CsMnP (P4/nmm): calculated and measured properties

Lattice constant c
- calculated, GGA-PBEsol: 12.1 Å
- measured: 8.788 Å (295 K, neutron powder diffraction)
- measured: 8.737 Å (powder, 5 K, neutron diffraction)

Volume
- calculated, MACE-MPA-0 (machine-learned potential): 30.61 Å³/atom
- calculated, GGA-PBEsol: 29.26 Å³/atom
- calculated, r2SCAN+rVV10: 26.31 Å³/atom
- calculated, r²SCAN: 27.6 Å³/atom
- measured: 26.67 Å³/atom (diffraction)

Lattice constant a
- calculated, GGA-PBEsol: 3.809 Å
- measured: 4.304 Å (295 K, neutron powder diffraction)
- measured: 4.28 Å (diffraction)